Calculated properties

yttrium scandium gallium nitride (Y$_{2}$ScGaN$_{4}$) in R3m / DFT-PBEsol / single-crystal elastic constant C13 97.88 GPa / single-crystal elastic constant C33 360.6 GPa / single-crystal elastic constant C44 84.97 GPa / Poisson's ratio ν$_{H}$ in the Hill approximation 0.312 / v$_{L}$ (polycrystal) 7.049 km/s / isotropic aggregate V$_{S}$ 3.685 km/s
MgGeN2 in P63/mmc / SCAN / reciprocal of the direction-averaged inverse hole effective mass 1.086 m0
tin hafnium oxide (SnHfO$_{3}$) in R-3c / DFT-PBEsol / mean high-frequency relative permittivity 7.282 / zero-frequency electronic refractive index (directional average) 2.699 / optical birefringence (extraordinary minus ordinary) 0.000
tin antimonide (SnSb) in R3m, lattice parameters set to BiSb values / DFT-r2SCAN / calculated band gap E$_{g}$ 0.00 eV; vs measured: unstrained SnSb (alloy, R-3m): band gap 0 eV (metallic, no gap)
LiHfRhGe in F-43m / PET-OMAD-S (machine-learned potential) (remark: without LO-TO splitting) / ω$_{max}$(Γ) 398 1/cm
CaScCo2Pb2 in P-3m1 / DFT-HSE06 / ΔH$_{f}$ -0.02 eV/atom
silver chloride (AgCl) in P4$_{2}$/mnm / DFT-PBEsol / ΔH$_{f}$ -0.39 eV/atom; vs measured: AgCl (cubic, Fm-3m): formation enthalpy -127 kJ/mol, or -0.6581 eV/atom (298 K)
intermetallic BaAgGaSn$_{2}$ in I4mm / DFT-PBEsol / single-crystal elastic constant C33 78.28 GPa / single-crystal elastic constant C44 35.08 GPa / intraband plasma frequency ω$_{p}$ (isotropic average) 5.094 eV / free-carrier plasma energy in the ab plane 5.727 eV / ħω_p,c 3.499 eV / orientation-averaged ρλ product 16.82 10⁻¹⁶ Ω m²
rubidium lithium bromide (RbLiBr$_{2}$) in Immm, +0.75% strain applied along the [100] axis / DFT-PBEsol / calculated band gap E$_{g}$ 4.13 eV
Li2PbGeS4 in I-42m / DFT-r2SCAN / mean atomic volume 20.9 Å³ per atom
barium silver zinc arsenide (BaAgZnAs$_{2}$) in I-4m2 / SevenNet-l3i5 (machine-learned potential) / Hill-averaged shear modulus G$_{H}$ 16.63 GPa / Young's modulus (Voigt–Reuss–Hill average) 45.20 GPa / single-crystal elastic constant C11 84.26 GPa / single-crystal elastic constant C12 31.66 GPa / single-crystal elastic constant C13 44.10 GPa / single-crystal elastic constant C33 73.91 GPa
intermetallic ZrAgAu$_{4}$ in F-43m / DFT-r2SCAN / mass density 14.57 g cm⁻³ / nearest-neighbor distance averaged over all atoms 2.863 Å / cell parameter a 7.663 Å / average nearest-neighbor distance at the 6-coordinate Au site 2.709 Å